DFT results

DFT (PBEsol) run on α-GeTe in R3m finished: unit-cell edge length a = 4.155 Å, c-axis lattice parameter = 10.43 Å; vs observed: a = 4.156, c = 10.663 Å (rhombohedral)